First-principles data

BN, (10-10) film, about 9 Å thick, with In for the outermost B | SCAN (remark: doubtful: the gap is so narrow that the bands may be crossed or inverted) | calculated energy band gap 0.03 eV
rosiaite (PbSb2O6), (11-20) slab, 10.8 Å slab | DFT (PBEsol) | calculated energy band gap 2.30 eV; vs expt.: bulk PbSb2O6 (P-31m): band gap = 3.54 eV (powder, UV-vis diffuse reflectance)
CuPt-ordered InGaP2, (11-20) slab, 6.1 Å slab | DFT (PBE) | calculated energy band gap 0.63 eV; vs expt.: bulk InGaP2 (R3m): band gap = 1.8 eV (spontaneously ordered sample, approximate value)
RuNiSi2 [P2_1, No. 4], (001) slab, 4.6 Å slab | DFT (PBE) | calculated energy band gap 0.00 eV
Ti2HfCN2 [Imm2], (010) surface, 8.7 Å film | DFT (PBE) | calculated energy band gap 0.00 eV
TlInAl2Br8 [P-1, No. 2], 2D sheet, N = 2 layers | DFT-LDA | calculated energy band gap 2.20 eV
ScAlO3 [R3c, No. 161] | HSE03 | calculated energy band gap 6.31 eV
ScZr3Si4 [Imm2, No. 44], (100) slab, 9.5 Å slab | DFT (PBE) | calculated energy band gap 0.00 eV
delta′-LiAl3 [Pm-3m, No. 221], (111) slab, 14.0 Å slab | DFT (PBE) | calculated energy band gap 0.00 eV
rock-salt ScN, (001) slab, 8.9 Å slab | PW91 (remark: doubtful: so small a gap may close between the k-points) | calculated energy band gap 0.04 eV; vs expt.: bulk ScN (Fm-3m): band gap = 0.9 eV
WTiO4 [I-4m2, No. 119], (100) slab, 5.9 Å slab | DFT (PBE) | calculated energy band gap 0.00 eV
Sn4PbS3Te2 [R3m, No. 160], (11-20) slab, 8.6 Å slab | HSE06 hybrid DFT | calculated energy band gap 1.42 eV
tiemannite (HgSe), (110) slab, 17.4 Å slab | SCAN | calculated energy band gap 0.20 eV; vs expt.: bulk HgSe (F-43m): band gap = 0.0 eV (zero-gap material)
SnO2 [P-3m1, No. 164], 2D sheet, N = 3 layers | DFT-LDA | calculated energy band gap 1.96 eV; vs expt.: bulk SnO2 (phase not stated): band gap = 3.5 eV (before swift heavy ion irradiation)
hexagonal GaTe [P63/mmc], sheet, 2 layers | PBE+D3 | calculated energy band gap 0.79 eV; vs expt.: GaTe (P63/mmc): smallest direct gap = 1.45 eV (film, optical transmission)
MgZn4S5 [R3m], (11-20) surface, 3.9 Å film | DFT (PBE) | calculated energy band gap 2.85 eV
GeBi2Se2Te2 [R3m, No. 160], 2D sheet, N = 2 layers | r2SCAN+rVV10 | calculated energy band gap 0.00 eV
ZnGeCl6 [C2], sheet, 2 layers | HSE06@PBE | calculated energy band gap 3.97 eV
BiSbI6 [R3, No. 146], 2D sheet, N = 2 layers | HSE06@PBE | calculated energy band gap 2.84 eV
CdZnSeTe [R3m, No. 160], (11-20) slab, 6.6 Å slab | HSE06@PBE | calculated energy band gap 2.28 eV
CaMg2I6 [C2/m, No. 12], 2D sheet, 1 ML | DFT-LDA | calculated energy band gap 3.52 eV
Hf2S2TeSe, 2D sheet | HSE06 hybrid DFT | calculated energy band gap 0.70 eV
LiGaI4 [P-4m2, No. 115] | HSE06+D3(BJ) | calculated energy band gap 0.27 eV
K2Ag4Cl4IBr [Pm] | HSE06@PBE | calculated energy band gap 3.21 eV
Zn2GeO4 [I-42d, No. 122], (110) slab, 12.6 Å slab | HSE06@PBE | calculated energy band gap 3.82 eV; vs expt.: bulk Zn2GeO4 (willemite, R-3): band gap = 4.6 eV
orthorhombic PtSi [Pnma], (100) surface, 13.9 Å film | r2SCAN meta-GGA | calculated energy band gap 0.00 eV; vs expt.: bulk PtSi (B31, Pnma): band gap = 0 eV (a metal, no gap)
In6TeSe2S3 [Cm] | HSE06@PBE | calculated energy band gap 0.99 eV
HfCl4 [P2/c, No. 13] | GW (G0W0@PBEsol) | calculated energy band gap 6.44 eV
Hf2ZrSe6 [C2/m] | PBE0@PBE | calculated energy band gap 1.57 eV
CsRbPtI6 [F-43m, No. 216] | HSE06@PBE | calculated energy band gap 1.06 eV
WSSe [Cm, No. 8], 2D sheet, 1 ML | PBE+D3(BJ) | calculated energy band gap 1.69 eV; vs expt.: WSSe (P3m1): optical gap = 1.89 eV (film, 1 layer, 4 K, reflectance contrast and photoluminescence)
Ga2AlN3 [P3m1], (11-20) surface, 4.8 Å film | HSE06 hybrid DFT | calculated energy band gap 2.43 eV; vs expt.: Ga2AlN3 (alloy, P63mc): band gap = 4.09 eV (film, photoluminescence peak)